Calculated properties

monoclinic C2H3AgN4 in C2/c by r2SCAN+rVV10 (remark: without LO-TO splitting) → maximum zone-center phonon frequency (no LO-TO splitting) 3126 cm⁻¹
orthorhombic ScYS3 in Pnma by r2SCAN (remark: without LO-TO splitting) → maximum zone-center phonon frequency (no LO-TO splitting) 359 cm⁻¹
B4C in Cm by r2SCAN (remark: without LO-TO splitting) → maximum zone-center phonon frequency (no LO-TO splitting) 1620 cm⁻¹ [experimental value: B4C (alloy, R-3m): highest zone-centre phonon = 1590 cm⁻¹ (infrared spectroscopy)]
monoclinic Hg2TeBr3 in P21/c by r2SCAN+rVV10 (remark: without LO-TO splitting) → maximum zone-center phonon frequency (no LO-TO splitting) 194 cm⁻¹
Y2Zn17 in R-3m by r2SCAN (remark: without LO-TO splitting) → maximum zone-center phonon frequency (no LO-TO splitting) 258 cm⁻¹
monoclinic MoGdBa2O6 in C2/m by r2SCAN+U (remark: without LO-TO splitting) → maximum zone-center phonon frequency (no LO-TO splitting) 788 cm⁻¹
Sn2Ta2O7 in Fd-3m by r2SCAN (remark: has imaginary modes; without LO-TO splitting) → maximum zone-center phonon frequency (no LO-TO splitting) 863 cm⁻¹
hexagonal CoFeAs in P-62m by r2SCAN (remark: without LO-TO splitting) → maximum zone-center phonon frequency (no LO-TO splitting) 306 cm⁻¹
trigonal Ti3SeCl7 in P3 by r2SCAN+U+rVV10 (remark: without LO-TO splitting) → maximum zone-center phonon frequency (no LO-TO splitting) 363 cm⁻¹
monoclinic magnesium pyrovanadate in C2/c by r2SCAN (remark: without LO-TO splitting) → maximum zone-center phonon frequency (no LO-TO splitting) 997 cm⁻¹
triclinic RuP3 in P-1 by r2SCAN (remark: without LO-TO splitting) → maximum zone-center phonon frequency (no LO-TO splitting) 525 cm⁻¹
CaVOS2 in C2/m by r2SCAN (remark: without LO-TO splitting) → maximum zone-center phonon frequency (no LO-TO splitting) 694 cm⁻¹
monoclinic C4H8MnN2O6 in C2/c by r2SCAN+U+rVV10 (remark: without LO-TO splitting) → maximum zone-center phonon frequency (no LO-TO splitting) 3341 cm⁻¹
cotunnite-type europium dichloride by r2SCAN+rVV10 (remark: without LO-TO splitting) → maximum zone-center phonon frequency (no LO-TO splitting) 227 cm⁻¹
trigonal Pd3As2S8 in P-3m1 by r2SCAN+rVV10 (remark: without LO-TO splitting) → maximum zone-center phonon frequency (no LO-TO splitting) 515 cm⁻¹
monoclinic erbium orthoniobate in C2/c by r2SCAN (remark: without LO-TO splitting) → maximum zone-center phonon frequency (no LO-TO splitting) 814 cm⁻¹
CsC2N5 in C2/c by r2SCAN (remark: without LO-TO splitting) → maximum zone-center phonon frequency (no LO-TO splitting) 2297 cm⁻¹
monoclinic VYF5 in C2/c by r2SCAN+U (remark: without LO-TO splitting) → maximum zone-center phonon frequency (no LO-TO splitting) 550 cm⁻¹
orthorhombic zirconium sulphate in Pnma by r2SCAN (remark: without LO-TO splitting) → maximum zone-center phonon frequency (no LO-TO splitting) 1358 cm⁻¹
rhombohedral SnP2Se3S3 in R3 by r2SCAN+rVV10 (remark: without LO-TO splitting) → maximum zone-center phonon frequency (no LO-TO splitting) 544 cm⁻¹
monoclinic NH4NiGa2(PO4)3·2H2O in C2/c by r2SCAN+U (remark: has imaginary modes; without LO-TO splitting) → maximum zone-center phonon frequency (no LO-TO splitting) 3576 cm⁻¹
tetragonal VTaMgO6 in P42nm by r2SCAN (remark: has imaginary modes; without LO-TO splitting) → maximum zone-center phonon frequency (no LO-TO splitting) 869 cm⁻¹
monoclinic FeNa3S3 in P21/c by r2SCAN (remark: without LO-TO splitting) → maximum zone-center phonon frequency (no LO-TO splitting) 385 cm⁻¹
rhombohedral CuBiP2Se6 in R-3 by r2SCAN+rVV10 (remark: without LO-TO splitting) → maximum zone-center phonon frequency (no LO-TO splitting) 449 cm⁻¹
Y4Rh9Si5 in R-3m by r2SCAN (remark: has imaginary modes; without LO-TO splitting) → maximum zone-center phonon frequency (no LO-TO splitting) 459 cm⁻¹
rhombohedral K3B12H12I in R-3m by r2SCAN (remark: has imaginary modes; without LO-TO splitting) → maximum zone-center phonon frequency (no LO-TO splitting) 2606 cm⁻¹
orthorhombic Bi3SiS6 in Cmc21 by r2SCAN+rVV10 (remark: has imaginary modes; without LO-TO splitting) → maximum zone-center phonon frequency (no LO-TO splitting) 519 cm⁻¹
AgPdTeO6 in P-31c by r2SCAN (remark: has imaginary modes; without LO-TO splitting) → maximum zone-center phonon frequency (no LO-TO splitting) 646 cm⁻¹
monoclinic Pd5Se in C2/m by r2SCAN (remark: has imaginary modes; without LO-TO splitting) → maximum zone-center phonon frequency (no LO-TO splitting) 210 cm⁻¹
KCa(NH2)3 in P21/c by r2SCAN (remark: without LO-TO splitting) → maximum zone-center phonon frequency (no LO-TO splitting) 3481 cm⁻¹
monoclinic potassamide in P21/m by r2SCAN+rVV10 (remark: without LO-TO splitting) → maximum zone-center phonon frequency (no LO-TO splitting) 3434 cm⁻¹ [experimental value: highest zone-centre phonon = 3253 cm⁻¹ (powder, 295 K, ATR FT-IR)]
orthorhombic FeRb2F5 in Pnma by r2SCAN+U (remark: without LO-TO splitting) → maximum zone-center phonon frequency (no LO-TO splitting) 557 cm⁻¹